| Compound | Symmetry | System | Method | Remark | Result | measured |
|---|---|---|---|---|---|---|
| fluorite-type SnO2 | Fm-3m | - | MACE-MPA-0 (machine-learned potential) | - | atomic volume 11.0 Å3/atom | SnO2 (P42/mnm): volume 11.97 Å³/atom (diffraction) |
| Al₃P₂As | Cm | - | DFT-LDA | - | enthalpy of formation -0.58 eV per atom | - |
| Fe9PtPd2 | Cmmm | +3.6% shear strain between [100] and [010] | EAM (force field) | - | strain energy per atom 0.910 meV per atom; τ 0.644 GPa | - |
| SnPtS4 | P2/m | - | GW (G0W0@PBE) | - | computed Eg (direct) 1.837 eV | - |
| CdCs₂Se₂O₆ | R3̄m | - | DFT (PBEsol) | doubtful: it includes the strain energy of another functional's geometry | enthalpy of formation -1.34 eV per atom | - |
| CrTa₂N₃ | P6̄2m | under 12 GPa | DFT (PBEsol) | - | change in cell volume -3.418 % | - |
| Bi₄Pb₇Se₁₃ | C2/m | under uniaxial strain of +1% in the [100] direction, other dimensions fixed | DFT (PBEsol) | - | hole effective mass (harmonic mean over directions) 1.578 m0; strain energy per atom 0.578 meV per atom; axial stress under uniaxial loading (tensile positive) 0.681 GPa | - |
| rock-salt CsBr | Fm3̄m | (001) plane strained biaxially by -1.5% | DFT (PBE) | without LO-TO splitting | highest-frequency Γ mode without LO–TO splitting 72 cm-1 | unstrained CsBr (Pm-3m): highest zone-centre phonon 76.39 cm⁻¹ (measured phonon dispersion) |
| ZrSiC₂ | R3m | +3.6% (0001) biaxial strain, out-of-plane dimension fixed | DFT (PBEsol) | doubtful | static k value 20.2 | - |
| Pb₂SSe | Amm2 | - | HSE06@PBE | - | computed Eg (direct) 1.409 eV | PbS0.5Se0.5 (alloy, Fm-3m): band gap 0.33 eV (300 K) |
| NiTl₂NaF₆ | Fm3̄m | - | PBE+U | - | net magnetic moment μ 0.29 μB/atom | - |
| ZrTi2NbSi8 | Pm | -2% uniaxial strain along [100] | PET-OMAD-S (machine-learned potential) | - | strain energy per atom 3.220 meV per atom; axial stress under uniaxial loading (tensile positive) -3.506 GPa | - |
| MoFe2B4 | Immm | -0.75% uniaxial strain along [001] | DFT (PBEsol) | - | longest Mo–neighbour distance in the first coordination sphere 2.442 Å; strain averaged over the two transverse directions 0.202 % | - |
| 1T-SnSe₂ | P3̄m1 | (0001) plane strained biaxially by +2.4% | r2SCAN+rVV10 | - | softest optical mode frequency at q = 0 (negative if unstable) 123.7 cm-1 | - |
| Sn4GeSi3 | R3m | +1% biaxial strain in the (0001) plane | DFT (PBEsol) | - | (0001) out-of-plane strain -0.597 % | - |
| Al₆TeO₁₂ | R3̄ | - | PET-OMat-S+D3(BJ) (machine-learned potential) | - | incompressibility 219 GPa | - |
| W₃TaS₂Se₆ | Pm | under uniaxial strain of +1.5% in the [001] direction | PBE+D3(BJ) | - | atomic volume 19.7 Å3/atom | - |
| In₂CdS₄ | Ama2 | - | PET-OMat-S (machine-learned potential) | - | ΔE vs. I4̄ order 17.60 meV per atom | - |
| AgNaN₂O₄ | Cm | - | PBE+D3(BJ) | - | enthalpy of formation -0.63 eV per atom | - |
| SnSiO₄ | Cmmm | (001) plane strained biaxially by -0.75% | PBEsol+D3(BJ) | - | computed electronic band gap 1.89 eV | - |
| Ti₃Bi₄O₁₂ | C2/m | (001) plane strained biaxially by +0.8% | DFT (PBE) | - | electron effective mass 0.65 m0 | - |
| HgLa₃ | P6₃/mmc | - | PET-OMat-S (machine-learned potential) | - | atomic volume 32.2 Å3/atom | - |
| ZrPb₂GeO₆ | I4mm | 100% unlike-species pairs, Amm2 ordering | vdW-DF-cx | doubtful: it includes the strain energy of another functional's geometry | enthalpy of formation -2.14 eV per atom | - |
| HgZnSTe | Pmm2 | - | DFT (PBEsol) | - | unit cell dimension a 4.155 Å; lattice parameter b 4.256 Å; unit-cell edge length c 5.981 Å; density 6.684 g/cm³; average nearest-neighbor distance 2.490 Å; shortest center-to-vertex distance in the S coordination polyhedron 2.390 Å | - |
| NbCrHfN₃ | I4mm | - | DFT (PBE) | - | net magnetic moment μ 0.37 μB/atom | - |
| TeMoO₆ | P4/mmm | under 7.5 GPa | DFT (PBEsol) | doubtful | density of electronic states g(E) within roughly 0.2 eV on either side of the Fermi level 0.069 states/eV per atom | - |
| Cd₄Mg₂S₃Se₃ | P3m1 | under 2 GPa | WC | - | hole effective mass (harmonic mean over directions) 0.374 m0 | - |
| TaVBa₂O₆ | P4/mmm | - | MACE-MPA-0 (machine-learned potential) | - | isotropic shear modulus μ (Hill approximation) 75.88 GPa; Hill-averaged Young's modulus 193.4 GPa; C11 259.0 GPa; C12 102.6 GPa; C13 99.30 GPa; C33 184.7 GPa | - |
| GaInSSe | Pm | under uniaxial strain of +1.5% in the [100] direction, other dimensions fixed | PBE+D3(BJ) | - | computed electronic band gap 0.60 eV | - |
| Nb₄TaN₅ | Cm | - | DFT (r2SCAN) | - | density of electronic states g(E) within roughly 0.2 eV on either side of the Fermi level 0.072 states/eV per atom | - |
| ZrHf₂CN | R3m | (0001) plane strained biaxially by -1.5% | SCAN | - | density of electronic states g(E) within roughly 0.2 eV on either side of the Fermi level 0.682 states/eV per atom; strain energy per atom 8.147 meV per atom; average in-plane stress (σxx + σyy)/2 (tensile > 0) -5.990 GPa | - |
| CsCl-type LaHg | Pm-3m | - | DFT (PBE) | - | density of electronic states g(E) within roughly 0.2 eV on either side of the Fermi level 1.463 states/eV per atom; average Fermi velocity 3.062 10⁵ m/s | - |